DFT results

[PBE0] orthorhombic O7PrSm2Ta (space group Cmcm) (remark: 4f moments left out): magnetic moment = 0.00 μB per atom
[DFT (r2SCAN)] cubic CaO4Sr3 (space group Pm-3m): bulk modulus = 98 GPa
[DFT (r2SCAN)] Sc2Ir3Al9 (space group Cmcm): density = 6.80 g/cm³, energy above competing phases = -70 meV/atom, cohesive energy = 5.31 eV/atom, states at Fermi level = 0.33 per eV per atom
[DFT (PBEsol)] TiAl (space group C2/m): density = 3.93 g/cm³, states at Fermi level = 0.86 per eV per atom; vs experimental value: TiAl (γ, P4/mmm): density = 3.7 g/cm³
[hybrid DFT (HSE06)] orthorhombic O3TiTl2 (space group Pnma): calculated least direct gap = 2.56 eV, calculated band gap with spin-orbit coupling = 2.47 eV, density = 6.97 g/cm³, energy above competing phases = -67 meV/atom
[DFT (r2SCAN)] tetragonal AuV3 (space group P4/nmm): volume = 14.6 Å³ per atom; vs experimental value: AuV3 (Pm-3m): volume = 15.57 Å³/atom (diffraction)
[hybrid DFT (HSE06)] trigonal Al2MgS4 (space group P-3m1): calculated least direct gap = 3.18 eV; vs experimental value: Al2MgS4 (Pnma): band gap = 4.33 eV (single crystal, 13 K, optical absorption)
[DFT (r2SCAN)] trigonal O5SnTh2 (space group P-3m1): density = 8.79 g/cm³, energy above competing phases = 68 meV/atom, cohesive energy = 7.10 eV/atom
[DFT (r2SCAN)] Mg2ZnF6 (space group P42/mnm): shear modulus = 49 GPa, Young's modulus = 127 GPa
[r2SCAN+rVV10] monoclinic Cs2GaNbSe5 (space group C2): magnetic moment = 0.00 μB per atom
[DFT (r2SCAN)] monoclinic As6CsGeNaSi5 (space group P21/m): formation energy = -0.30 eV per atom
[r2SCAN+rVV10] ZnBe4Se5 (space group Cmc21), (310) surface: surface energy = 0.62 J/m²
[hybrid DFT (HSE06)] LiGaO2 (space group I41/amd): calculated band gap = 5.37 eV; vs experimental value: LiGaO2 (Pna21): band gap = 5.2 eV
[r2SCAN, quasi-harmonic to first order] cubic K2LaO10Sb3 (space group P23): mean linear thermal expansion at 300 K by r2SCAN = 7.7 10⁻⁶/K, mean linear thermal expansion from 300 to 1000 K by r2SCAN = 9.1 10⁻⁶/K, mean Grüneisen parameter at 300 K by r2SCAN = 1.04, thermal pressure coefficient at 300 K by r2SCAN = 2.35 MPa/K
[DFT (r2SCAN)] hexagonal Al3B12HV3 (space group P-62m), NM calculation: density = 4.04 g/cm³, states at Fermi level = 0.247 per eV per atom
[r2SCAN+rVV10] monoclinic Be4Mg3Te7 (space group P21): bulk modulus = 50 GPa
[DFT (r2SCAN)] rhombohedral MgSeO4·2H2O (space group R3): shear modulus = 21 GPa, Young's modulus = 54 GPa
[r2SCAN+D4] Ho2Te3 (space group C2/m): density = 6.90 g/cm³, energy above competing phases = 55 meV/atom
[hybrid DFT (HSE06)] orthorhombic Ge2MgO5 (space group Cmcm): magnetic moment = 0.00 μB per atom
[HSE06+D3] trigonal AgBaCuTe2 (space group P3m1): formation energy = -0.85 eV per atom
[DFT (r2SCAN)] ZnGaAlTiN4 (space group Pc): formation energy = -1.08 eV per atom
[DFT (r2SCAN)] cubic Be4Co3Ni (space group Im-3m), H interstitial: binding energy of one added H atom = -0.18 eV, volume that one added H atom takes up = 2.4 Å³, change of the cell's net moment with one H atom added = 0.00 μB
[DFT (r2SCAN)] cubic Co2GaGe (space group Fm-3m): volume = 11.8 Å³ per atom
[hybrid DFT (HSE06)] orthorhombic AlGeMgO6Y (space group Ibca): calculated least direct gap = 5.40 eV, calculated band gap with spin-orbit coupling = 5.40 eV
[DFT (r2SCAN)] tetragonal Fe4GaPt3 (space group I4/mmm): volume = 13.7 Å³ per atom
[DFT (r2SCAN)] BaLa2O4 (space group Fd-3m), (100) surface: surface energy = 0.84 J/m²
[DFT (r2SCAN)] triclinic Ba3Bi4O12Pb (space group P1): volume = 16.5 Å³ per atom
[r2SCAN+rVV10] trigonal Al2As3Ga (space group P3m1): density = 4.26 g/cm³, energy above competing phases = 2 meV/atom, cohesive energy = 3.83 eV/atom
[DFT (r2SCAN)] trigonal BCu10NNi5 (space group P3m1) (remark: the magnetic order is undecided): magnetic moment = 0.13 μB per atom
[DFT (r2SCAN)] WAl3 (space group C2/m), (31-5) surface: work function = 4.52 eV
[DFT (r2SCAN)] chalcopyrite MgP2Si, H interstitial (remark: may include the filling of a band): binding energy of one added H atom = -1.79 eV
[r2SCAN+U] Y2W2O7 (space group I41/a), (123) surface: surface energy = 1.46 J/m²